DFT results

Formula & Symmetry & System & Method & Mean atomic volume [Å3/atom] & expt. \\
\hline
Ti2Mo2CN & I-4m2 & - & DFT (PBEsol) & 12.4 & - \\
inverse perovskite Ba3PbO & Pm-3m & - & LAK & 34.7 & volume = 32.54 Å³/atom (diffraction) \\
MgO & - & - & PBE+D3 & 9.6 & volume = 9.28 Å³/atom (77 K, diffraction) \\
MoNb2N3 & P-6m2 & - & r2SCAN meta-GGA & 10.6 & - \\
Hf2Ge & I4/mcm & (001) plane strained biaxially by +1.5% & r2SCAN meta-GGA & 19.6 & - \\
TiAl & I4_1/amd & - & PET-OMAD-S (machine-learned potential) & 16.0 & - \\
L12 LaPd3 & Pm-3m & - & WC & 18.1 & volume = 18.89 Å³/atom (diffraction) \\
löllingite (FeAs2) & - & ε_[100] = +1.5%, uniaxial & r2SCAN meta-GGA & 15.1 & unstrained FeAs2 (Pnnm): volume = 15.23 Å³/atom (diffraction) \\
alpha′-Ag3In & Pm-3m & - & DFT-LDA & 17.1 & volume = 17.79 Å³/atom (diffraction) \\
AuCu3-type MgPd3 & - & - & r2SCAN meta-GGA & 15.2 & - \\
rock salt ZrC & - & - & DFT-LDA & 12.4 & volume = 12.98 Å³/atom (298 K, diffraction) \\
NiAs-type NiS & - & - & MACE-MPA-0 (machine-learned potential) & 13.5 & volume = 13.71 Å³/atom (300 K, diffraction) \\
α-Zr & - & - & DFT (PBEsol) & 22.5 & volume = 23.28 Å³/atom (diffraction) \\
CaI2 & Pnnm & - & PET-OMAD-S (machine-learned potential) & 39.7 & - \\
ScCu2Al & Fm-3m & - & DFT-LDA & 13.9 & - \\
AlB2N2P & I-4m2 & - & MACE-MPA-0 (machine-learned potential) & 9.3 & - \\
GaAlAs2 & R-3m & - & PET-OMat-S (machine-learned potential) & 19.2 & - \\
NiSi2 & Fm-3m & at 4 GPa & DFT (PBEsol) & 12.7 & NiSi2 (Fm-3m) at ambient pressure: volume = 13.17 Å³/atom (diffraction) \\
rock salt CdO & - & - & r2SCAN meta-GGA & 13.2 & volume = 12.94 Å³/atom (diffraction) \\
antifluorite Na2O & - & ε_[001] = -3%, uniaxial & LAK & 13.5 & unstrained Na2O (Fm-3m): volume = 14.25 Å³/atom (diffraction) \\
CaCN2 & R-3m & at 8 GPa & DFT (PBE) & 13.4 & CaCN2 (R-3m) at ambient pressure: volume = 14.54 Å³/atom (diffraction) \\
LuAsO3 & R-3c & - & DFT (PBEsol) & 13.6 & - \\
LiNO3 & R-3c & - & DFT (PBEsol) & 9.4 & - \\
WGe & P-6m2 & - & DFT (PBEsol) & 15.6 & - \\